DFT results

| Formula | Space group | Case | Method | V/N [Å³ per atom] | measured |
|---|---|---|---|---|---|
| tetragonal BaO2 | I4/mmm | - | r2SCAN meta-GGA | 16.6 | volume 16.33 Å³/atom (diffraction) |
| GdNi2Ga3 | Cmcm | - | PBE+U | 16.3 | - |
| ZrNbNi2 | Pm | - | PET-OMat-S (machine-learned potential) | 15.7 | - |
| cubic CsPbCl3 | Pm-3m | - | DFT (PBE) | 37.6 | volume 35.22 Å³/atom (diffraction) |
| Ag2CdSn | P3m1 | ε_biax = -1.5% in the (10-10) plane | DFT (PBE) | 21.4 | - |
| TiSiC2 | P3m1 | - | DFT (PBE) | 11.8 | - |
| PbSiAsSb | R3m | - | rev-vdW-DF2 | 33.5 | - |
| AlGaO3 | R32 | - | SevenNet-l3i5 (machine-learned potential) | 9.4 | - |
| ordered Hf0.5Zr0.5Se2 | C2/m | -2% [100] uniaxial strain | PBE+D3(BJ) | 24.0 | - |
| SnGeSi2O8 | Pm | ε_biax = +2% in the (010) plane | DFT-LDA | 9.2 | - |
| calcite CaCO3 | - | - | WC | 12.2 | volume 12.26 Å³/atom (diffraction) |
| Sn2PtSe6 | P-3m1 | -1.2% uniaxial strain along [11-20] | DFT-LDA | 23.0 | - |